Computed values

| compound | space group | case | theory | remark | result | observed |
|---|---|---|---|---|---|---|
| BaIn2SiGe(100) surface | I4mm | 9.2 Å film | r2SCAN | - | work function 3.74 eV | - |
| Cd2Zn2SeTe3(11-20) surface | R3m | 11.1 Å film | PBE0 | - | theoretical smallest direct gap 2.721 eV | - |
| zinc(II) selenide(110) surface | - | 8.0 Å film | PBEsol | - | ionization energy 5.70 eV | ionisation energy = 6.82 eV ((110) face, photothreshold) |
| BeCdSn2P4 | I-4 | - | PBE | - | formation energy -0.16 eV per atom | - |
| β-germanium(IV) nitride(0001) surface | - | 6.2 Å film | PBEsol | - | mean distance to the nearest neighbour 1.782 Å; distance between the film's outermost nuclei 5.252 Å; shortest distance between two atoms 1.730 Å | - |
| 4H-NbSe2 | P-6m2 | sheet, 5 layers | PBEsol | - | density of states within about 0.2 eV of the Fermi level 0.846 states/eV per atom | - |
| ordered chalcopyrite zinc tin phosphide(110) surface | - | 8.0 Å film | PBE0@PBE | - | theoretical smallest direct gap 2.454 eV | bulk ZnSnP2 (I-42d): band gap = 1.45 eV (298 K) |
| BaNa2S2(11-20) surface | P-3m1 | 11.4 Å film | r2SCAN | - | surface energy 0.58 J/m² | - |
| Cu3In2AlO6(100) surface | C2/m | 14.3 Å film | MACE-MPA-0+D3(BJ) (machine-learned potential) | - | surface energy 1.92 J/m² | - |
| KC | Immm | (100) surface, 11.7 Å film | PBEsol | - | mean distance to the nearest neighbour 2.095 Å; distance between the film's outermost nuclei 9.301 Å; shortest distance between two atoms 1.265 Å | - |
| In2Ga2PAs3(11-20) surface | R3m | 6.1 Å film | r2SCAN | doubtful: it includes the strain energy of another functional's geometry | surface energy 0.63 J/m² | - |
| 2H-TaS2 | P63/mmc | sheet, 3 layers | PBE+D3(BJ) | - | work function 5.93 eV | TaS2 (P63/mmc): work function = 5.6 eV |
| Janus SnSSe | - | 2D slab, 4 layers | PBE+D3(BJ) | - | cleavage energy 0.37 J/m² | - |
| Ti5CN4 | R-3m | neutral N-on-C antisite, 40-atom cell | PBEsol | - | mean outward shift of the defect site's first shell of neighbours 0.003 Å; largest shift of a host atom 0.018 Å | - |
| Zr3TaTe8 | P2/m | 2D slab, 1 layer | PBE+D3(BJ) | - | work function 4.66 eV | - |
| indium(III) nitride(11-20) surface | - | 3.5 Å film | PBEsol | - | electron affinity 4.45 eV | InN (P63mc): electron affinity = 5.8 eV |
| PbGe2Si3C6 | P31m | - | PBE | - | energy of mixing from GeSiC2 and PbSiC2 in the P3m1 structure -6.907 meV/atom; hole mass (harmonic mean over directions) 0.521 m_e | - |
| LuIn3 | Pm-3m | - | PET-OMAD-S (machine-learned potential) | - | volume 23.2 Å³ per atom | volume = 23.59 Å³/atom (diffraction) |
| InMo3 | Fm-3m | - | PBE | - | Poisson's ratio (Hill average) 0.403 | - |
| WMoO4 | Cm | - | CHGNet 0.3.0+D3(BJ) (machine-learned potential) | - | lowest optical phonon at the zone centre (negative if imaginary) 80.41 cm⁻¹ | - |
| PtNiGeSi(010) surface | P21/m | 3.5 Å film | PET-OMat-S (machine-learned potential) | - | surface energy 1.03 J/m² | - |
| TiSSe | - | Sb replacing S (SbS) in a sheet, 1 in 12 | PET-OMAD-S (machine-learned potential) | - | substitution energy 2.33 eV | - |
| ScTaGa2Si2(100) surface | C2 | 8.9 Å film | PBE | - | mean distance to the nearest neighbour 2.568 Å; distance between the film's outermost nuclei 7.796 Å; shortest distance between two atoms 2.427 Å | - |
| YCl | R-3m | sheet, 1 layer | LDA | - | density of states within about 0.2 eV of the Fermi level 1.747 states/eV per atom | - |